crystal & symmetry & case & functional & remark & result & measured \\
\hline
ZnHg$_{2}$STe$_{2}$ & #156 & - & Stillinger-Weber (force field) & - & elastic constant C44 17.55 GPa; Poisson's ratio (Hill average) 0.346; longitudinal speed of sound in a polycrystal 3.214 km/s; transverse speed of sound in a polycrystal 1.558 km/s; elastic Debye temperature 170.2 K & - \\
titanium dioxide & #136 & in the HfO$_{2}$ lattice & DFT (PBEsol) & without LO-TO splitting & highest zone-center phonon frequency 612 cm⁻¹ & unstrained TiO2 (rutile, P42/mnm): highest zone-centre phonon = 24.78 THz (B2g mode, Raman scattering) \\
Nb2TiVSe8 & C2/m & +1.5% biaxial strain in the (001) plane & AM05 & - & net magnetic moment 0.17 μB per atom & - \\
Heusler Co$_{2}$MnGa & #225 & at a pressure of 8 GPa & DFT (PBE) & - & volume 11.3 Å³ per atom & - \\
Mo4Se7S & - & sheet, +2% biaxial strain in its plane & MS2 & doubtful & electron affinity 4.16 eV & - \\
manganese metagermanate ilmenite & - & - & r2SCAN+rVV10 & - & largest spin moment on one atom 4.511 μB & ordered moment = 4.6 μB (for Mn, at 4.2 K, by neutron diffraction, on a powder) \\
Mn$_{5}$FeSn$_{2}$ & #38 & at a pressure of 15 GPa & rVV10 & doubtful & density of states within about 0.2 eV of the Fermi level 0.689 states/eV per atom; spin polarisation near the Fermi level 29.75 % & - \\
CuPt-ordered Ga2PAs & R3m & - & PBE+D3 & - & hole mass (harmonic mean over directions) 0.121 m_e & - \\
cobalt chloride & - & 2D sheet, in-plane strain: +1.2%, biaxial & DFT-LDA & - & net magnetic moment 1.00 μB per atom & - \\
NbTi$_{5}$O$_{12}$ & #12 & -0.8% (001) biaxial strain & GFN1-xTB (tight binding) & - & calculated band gap 0.00 eV & - \\
Al$_{3}$Ta$_{3}$N$_{8}$ & #166 & - & optB88-vdW & - & hole mass (harmonic mean over directions) 0.663 m_e & - \\
simple cubic arsenic & - & - & r2SCAN meta-GGA & - & density of states within about 0.2 eV of the Fermi level 0.399 states/eV per atom & - \\
HfZr3O8 & P-4m2 & +1.6% biaxial strain in the (001) plane, other dimensions held & r2SCAN meta-GGA & doubtful & hole mass (harmonic mean over directions) 1.450 m_e & - \\
NaLaSn$_{2}$O$_{6}$ & #44 & - & r2SCAN meta-GGA & - & formation energy -2.39 eV per atom & - \\
WSSe & #8 & -0.8% (100) biaxial strain & GFN1-xTB (tight binding) & doubtful & mean electron effective mass 0.61 electron masses & - \\
Pb$_{2}$ZnF$_{6}$ & #139 & - & r2SCAN+rVV10 & - & volume 13.5 Å³ per atom & - \\
hcp aluminum & - & -1% (0001) biaxial strain & DFT (PBEsol) & without LO-TO splitting & highest zone-center phonon frequency 297 cm⁻¹ & - \\
BaSrTa$_{2}$O$_{6}$ & #123 & - & DFT (PBEsol) & - & volume 13.3 Å³ per atom & - \\
Rb2PbCuBr6 & P4/mmm & at 1.5 GPa & PET-MAD-S 1.6 (machine-learned potential) & - & volume 32.6 Å³ per atom & - \\
MnAu$_{2}$ & #139 & - & DFT (PBE) & - & net magnetic moment 1.32 μB per atom & saturation moment per atom = 1.13 μB (tetragonal, in a saturating field, field-induced ferromagnetic state, fields up to 300 kOe, pulsed-field magnetization) \\
B20 nickel monosilicide & #198 & uniaxially strained by -3% along [111] & MACE-MPA-0 (machine-learned potential) & - & energy relative to the unstrained cell 5.965 meV/atom; uniaxial stress, positive in tension -5.686 GPa & - \\
YAlPAs & #160 & - & DFT-LDA & doubtful & hole mass (harmonic mean over directions) 1.275 m_e & - \\
InLiO & #123 & - & DFT (PBE) & - & bulk modulus 68 GPa & - \\
TaNbC2 & P4/mmm & -1% biaxial strain in the (110) plane & optB88-vdW & - & density of states within about 0.2 eV of the Fermi level 0.333 states/eV per atom; mean Fermi velocity 8.674 10⁵ m/s & - \\
W$_{2}$Mo$_{2}$SeTe$_{7}$ & #6 & - & GLLB-SC & doubtful & hole mass (harmonic mean over directions) 0.633 m_e & - \\
Zr$_{2}$GeO$_{6}$ & #164 & - & DFT (PBE) & - & calculated band gap 2.04 eV & - \\
β-copper pyrophosphate & - & +1% (100) biaxial strain, out-of-plane dimension fixed & DFT (PBEsol) & not the ground state & net magnetic moment 0.16 μB per atom & - \\
AlGaAuP3 & P3m1, trigonal & - & PET-OMat-S (machine-learned potential) & without LO-TO splitting & highest zone-center phonon frequency 427 cm⁻¹ & - \\
InAlSb2 & P-4m2 & -2.25% biaxial strain in the (001) plane & DFT (PBE) & - & volume 32.6 Å³ per atom & - \\
MgZn3O4 & P3m1 & +1.5% uniaxial strain along [0001] & rigid-ion Morse (force field) & - & energy relative to the unstrained cell 0.748 meV/atom; uniaxial stress, positive in tension 1.425 GPa & - \\
GeSi5C6 & P3m1 & - & HSE06@PBE & - & calculated smallest direct gap 4.146 eV & - \\
Ge$_{9}$Si & #119 & sheared by +1.12% between the [001] and [110] axes & GFN1-xTB (tight binding) & - & energy relative to the unstrained cell 0.383 meV/atom; shear stress 0.454 GPa & - \\